First-principles data

| Formula | Symmetry | Case | Functional | Remark | Result | measured |
|---|---|---|---|---|---|---|
| W2V2CN3 | Fmm2 | O incorporated on the N sublattice (O_N) (next to 4 V and 2 W), site fraction 1/9 | PBEsol+DMFT | - | largest local d moment surviving at long times in the paramagnet 0.170 μ_B; largest equal-time local magnetic moment of any d shell 1.704 μ_B | - |
| Cr2Rh2C | R-3m | - | MACE-MPA-0 (machine-learned potential) | - | formation energy -0.1 eV per atom | - |
| MnO2 | Fd-3m | Fe incorporated on the Mn sublattice (FeMn), site fraction 1/8 | r2SCAN | not the ground state; doubtful | calculated maximum bandgap in the neighbourhood of the Fermi energy 0.467 eV; calculated electronic gap between occupied and empty levels 0.467 eV | undoped MnO2 (P42/mnm): band gap 0.26 eV (powder) |
| Ga2InB2As5 | R3m | Al incorporated on the B sublattice (AlB) (site 2 of 2), site fraction 1/8 | r2SCAN | - | substitution energy E_sub -2.1 eV | - |
| ilmenite TiNiO3 | - | - | r2SCAN | not the ground state | calculated maximum bandgap in the neighbourhood of the Fermi energy 2.016 eV; calculated electronic gap between occupied and empty levels 2.016 eV | - |
| Ni6CdSrO8 | Pm-3 | - | r2SCAN | - | calculated band-gap energy 0.0 eV | - |
| NiRhF6 | P312 | - | HSE06 | doubtful | calculated maximum bandgap in the neighbourhood of the Fermi energy 1.858 eV | - |
| Mg2ZnO3 | Cmmm | (010) surface, 12.7 Å film | HSE06 | - | γ_surf 0.8 J m⁻² | - |
| Po2Bi2S | R-3m | two-dimensional (2D) nanosheet, 1-layer-thick film | SG4 | - | electron effective mass m* 0.05 m₀ | - |
| InCaAs | P4/nmm | - | OFR2 | - | calculated band-gap energy 0.0 eV | - |
| (10-10)-oriented CoRu3 surface | P63/mmc | slab thickness = 9.1 Å | r2SCAN | doubtful | E_vac − EF 4.8 eV | - |
| Rh6WMg | P4/mmm | neutral Rh vacancy defect (VRh) (site 1 of 2), 32-atom simulation cell | PBEsol | - | DOS within ~0.4 eV of EF 0.890 states/eV per atom | - |
| Fe3Pt2Ni | C2/m | (100) surface, 12.8 Å film | PBEsol+DMFT | - | calculated band-gap energy 0.0 eV | - |
| LiNbFeSn | F-43m | (110) surface, 8.6 Å film | PBEsol | - | E_vac − EF 3.7 eV | - |
| GeSiC | P1 | Pb substituting for Ge (site 3 of 4), 1 in 8 | r2SCAN | - | DOS within ~0.4 eV of EF 0.129 states/eV per atom | - |
| (010)-oriented ScY2N3 surface | Immm | slab thickness = 9.5 Å | PBEsol | - | E_vac − E_VBM 3.3 eV | - |
| IrLi2Br6 | P-31m | - | SCAN+rVV10 | - | formation energy -1.1 eV per atom | - |
| InCo2U2 | P4/mbm | Zr incorporated on the U sublattice (ZrU), site fraction 1/12 | LDA+SOC | doubtful: it includes the strain energy of another functional's geometry | substitution energy E_sub -1.2 eV | - |
| (110)-oriented ULi2Br6 surface | C2/m | slab thickness = 11.4 Å | r2SCAN+SOC | - | total magnetic moment per atom 0.2 Bohr magnetons per atom | - |
| (11-20)-oriented Nb2Ta2C3 surface | R-3m | slab thickness = 7.8 Å | HISS | - | E_vac − EF 3.7 eV | - |
| Co4NbZr | F-43m | W incorporated on the Zr sublattice (WZr), site fraction 1/4 | SevenNet-l3i5 (machine-learned potential) | - | substitution energy E_sub 0.6 eV | - |
| (100)-oriented CoTa2Si2 surface | C2/m | slab thickness = 16.8 Å | r2SCAN | - | E_vac − EF 4.3 eV | - |
| TiSi3O8 | P3m1 | - | LAK | doubtful: it includes the strain energy of another functional's geometry | formation energy referenced to the P63/mmc phases of SiO2 and TiO2 31.28 meV per atom | - |
| (001)-oriented Al2CuAu6 surface | Fmmm | slab thickness = 18.6 Å | HSE06 | - | calculated band-gap energy 0.0 eV | - |
| (11-20)-oriented Cu3PtCo3 surface | R3m | slab thickness = 5.1 Å | r2SCAN | - | total magnetic moment per atom 0.9 Bohr magnetons per atom | - |
| (101)-oriented Ga4La9 surface | I4/m | slab thickness = 9.3 Å | r2SCAN | - | γ_surf 0.8 J m⁻² | - |
| Rh2AgSn4 | R-3m | - | PBEsol | without LO-TO splitting | ω_max(Γ) 195 cm⁻¹ | - |
| Cu4Ni | I4/mmm | - | r2SCAN+rVV10 | - | calculated band-gap energy 0.0 eV | Cu0.8Ni0.2 (alloy): band gap 0 eV (metallic, no gap) |
| Al4Co2Rh | R-3m | - | PET-OMat-S (machine-learned potential) | - | average volume per atom 14 Å³ per atom | - |
| ordered Ba0.5Sr0.5Al2 | F-43m | La incorporated on the Sr sublattice (LaSr), site fraction 1/4 | HISS+SOC | - | DOS within ~0.4 eV of EF 0.406 states/eV per atom | - |
| full-Heusler Co2MnGe | - | Cd incorporated on the Mn sublattice (CdMn), 25% Cd substitution | PBEsol+DMFT | - | largest local d moment surviving at long times in the paramagnet 3.317 μ_B; largest equal-time local magnetic moment of any d shell 3.513 μ_B | - |
| Al3Fe2Ca | Cmcm | neutral Al vacancy defect (VAl) (7-fold site), 24-atom simulation cell | SOGGA | - | DOS within ~0.4 eV of EF 0.787 states/eV per atom; DOS spin polarization near EF -30.12 %; M_tot per cell 12.63 μ_B; maximum site-projected spin moment 1.955 μ_B | - |